Simulation summary

formula; symmetry; case; theory; remark; result; lab value
y-YDS; -; -; EV93; doubtful; hole effective mass (harmonic mean over directions) 4.877 m_e; -
CdSn2S3; I4/mmm; -; MACE-MPA-0 (machine-learned potential); -; cell volume per atom 24.4 Å³ per atom; -
SnSSe; Ima2, orthorhombic; -; PET-OMat-S+D3(BJ) (machine-learned potential); -; heat of formation -0.31 eV/atom; -
KLaSn2O6; P4/mmm, tetragonal; -; GGA-PBEsol; -; "C33 301.0 GPa; C44 76.72 GPa; polycrystalline Poisson's ratio ν (Hill average) 0.264; aggregate compressional wave velocity VP 6.573 km s⁻¹; speed of sound (shear waves, polycrystal) 3.720 km s⁻¹; Debye temperature ΘD from the average sound velocity 518.6 K"; -
Na2ZnSiTe4; I-4; -; r²SCAN; -; conduction-band effective mass 1.30 m_e; -
Mg2HgC3N6; C2/m, monoclinic; -; GGA-PBEsol; doubtful; hole effective mass (harmonic mean over directions) 0.886 m_e; -
B2Cl3I3; P-6; -; rev-vdW-DF2; -; conduction-band effective mass 1.98 m_e; -
SrCa2Cu9; R-3m, rhombohedral; (0001)-plane biaxial strain: -3%; PET-OMat-S (machine-learned potential); -; "total energy per atom referenced to zero strain 10.05 meV per atom; mean biaxial stress (tension positive) -3.435 GPa"; -
zinc orthosilicate; I4/mmm, tetragonal; -; GGA-PBEsol; -; heat of formation -1.69 eV/atom; Zn2SiO4 (R-3): formation enthalpy = -1643.1 kJ/mol (298 K)
MgNi2Ga; Fm-3m, cubic; cell parameters taken from MgPd2Ga; r2SCAN+SOC; -; calculated VBM–CBM gap 0.00 eV; -
HgSb2SeSCl2; Cm; +2% biaxial strain in the (100) plane, other dimensions held; DD-RSH-CAM; -; calculated minimum vertical band gap 2.307 eV; -
alpha-TiAu; -; (110)-plane biaxial strain: -1.5%; GGA-PBEsol; -; cell volume per atom 16.1 Å³ per atom; unstrained TiAu (Pm-3m): volume = 17.23 Å³/atom (diffraction)
TiNi4Pt5; P4/mmm; -; mBEEF; doubtful: it includes the strain energy of another functional's geometry; heat of formation -0.35 eV/atom; -
MgHgPb2P4; I-4, tetragonal; -; PET-OMAD-S (machine-learned potential); -; cell volume per atom 26.3 Å³ per atom; -
strontium zirconium oxide; Cmcm, orthorhombic; +1.8% shear deformation between [100] and [001]; HSE; -; calculated VBM–CBM gap 5.09 eV; -
Sn2SSe; -; 2D sheet; GGA-PBEsol; -; ionization potential 4.32 eV; -